Task: estimate the HSE06+D3 result for SnZr₂S₆ (No. 164) ((0001) plane strained biaxially by -3.6%).
Answer: calculated band gap Eg 1.35 eV

Q: What does PBEsol give for Heusler TiRu2Ga (Fm-3m)?
A: The bulk modulus B is 236 GPa.

Task: estimate the HSE06+D3(BJ) result for HfNAt (No. 59).
Answer: calculated minimum direct band gap 1.891 eV and hole eff. mass (directional harmonic avg.) 0.270 m0

Task: estimate the MACE-MPA-0+D3(BJ) (machine-learned potential) result for Bi2O3 (P-421c) (+1% uniaxial strain along [110]).
Answer: volume per atom 17.5 Å³/atom
Measurements on unstrained Bi2O3 (P-421c) find a volume of 16.88 Å³/atom (diffraction).

Task: estimate the r²SCAN+D3(BJ) result for C₁₀H₈BrN₃O₂ (No. 11) ((001) plane strained biaxially by +1%).
Answer: volume per atom 10.8 Å³/atom
Measurements on unstrained C10H8BrN3O2 (P21/m) find a volume of 11.25 Å³/atom (295 K, diffraction).

Q: What does LAK give for WSc₆O₁₂ (No. 148) (at 3 GPa) (remark: doubtful)?
A: The conduction-band effective mass is 4.82 m0.

Task: estimate the HSE06 result for Au₃Ir₄Fe₂ (No. 12) (remark: doubtful: it includes the strain energy of another functional's geometry).
Answer: heat of formation 0.17 eV per atom

Task: estimate the PBEsol result for InGa3PAs2Sb (P1).
Answer: volume per atom 24.7 Å³/atom

Q: What does HSE06 give for SnCu₆ (No. 166) ((10-10) plane strained biaxially by +2.25%)?
A: The electronic density of states near the Fermi level (within about 0.2 eV) is 0.224 states/eV per atom.

Task: estimate the HSE06+D3 result for C₁₈H₁₆N₂O₄ (No. 2).
Answer: calculated band gap Eg 3.52 eV

Task: estimate the PBEsol+SOC result for MnLiAgAsTe₄ (No. 82).
Answer: calculated band gap Eg 0.00 eV

Q: What does SCAN give for ordered SnSe₀.₅Te₀.₅ (No. 31) (using the Ge₂SeTe cell parameters)?
A: The electronic density of states near the Fermi level (within about 0.2 eV) is 0.065 states/eV per atom.

Task: estimate the HSE12 result for Ga₂Co₂Lu (No. 139).
Answer: electronic density of states near the Fermi level (within about 0.2 eV) 0.337 states/eV per atom

Q: What does r²SCAN-L give for AuSrSe₂ (No. 12) (remark: doubtful: the cells may differ in a second way, such as a distortion that only some of them made, so their differences needn't come from the stated change)?
A: The electronic density of states near the Fermi level (within about 0.2 eV) is 1.025 states/eV per atom and the mean Fermi velocity ⟨vF⟩ is 2.167 10⁵ m/s.

Task: estimate the r2SCAN result for BiY₂N₂ (No. 139).
Answer: electronic density of states near the Fermi level (within about 0.2 eV) 0.893 states/eV per atom

Q: What does r2SCAN give for Sn₂Ag₂Au (No. 51)?
A: The ρ_calc is 9.795 g/cm³, the average nearest-neighbor distance ⟨dNN⟩ is 2.832 Å, the a-axis lattice constant is 5.642 Å, the unit cell dimension b is 4.571 Å, the c is 8.548 Å and the first-shell ⟨d⟩ at the Ag site is 2.973 Å.

Task: estimate the PET-OMat-S (machine-learned potential) result for Pt₆ReCr (No. 123).
Answer: heat of formation -0.10 eV per atom

Q: What does MACE-MPA-0 (machine-learned potential) give for NiRu₂W (No. 123) (remark: without LO-TO splitting)?
A: The highest phonon wavenumber at q = 0 (without LO–TO splitting) is 206 cm^-1.

Q: What does MACE-MPA-0 (machine-learned potential) give for Cu₈CoTi₇ (No. 25) (uniaxial strain ∥ [001]: -1.5%)?
A: The volume per atom is 14.0 Å³/atom.

Q: What does PET-MAD-S 1.6 (machine-learned potential) give for MgBaNH (No. 186)?
A: The min. optical phonon freq. at Γ (imag. as negative) is 55.24 cm^-1.

Q: What does HSE06 give for cesium sodium scandium chloride double perovskite (No. 225)?
A: The calculated minimum direct band gap is 5.566 eV.

Task: estimate the r²SCAN+D3(BJ) result for C4H5N3O5 (P-1) (at 3 GPa).
Answer: a-axis lattice constant 6.076 Å, unit cell dimension b 6.641 Å, c 7.547 Å, ρ_calc 2.060 g/cm³, average nearest-neighbor distance ⟨dNN⟩ 1.138 Å and distance from hydrogen to the closest atom in its first coordination shell 0.973 Å
When C4H5N3O5 (P-1) is measured, a = 6.302, b = 6.923, c = 8.233 Å (single crystal, 170 K, single-crystal X-ray diffraction, on the paper's own axes).

Task: estimate the MACE-MPA-0 (machine-learned potential) result for CuAgTeO₄ (No. 82) (remark: doubtful: it relaxed to a cell whose proportions differ from the given one's by over 8%; without LO-TO splitting).
Answer: highest phonon wavenumber at q = 0 (without LO–TO splitting) 609 cm^-1

Task: estimate the r2SCAN result for Pt₈Rh (No. 139) (uniaxial strain ∥ [001]: +0.75%).
Answer: volume per atom 15.1 Å³/atom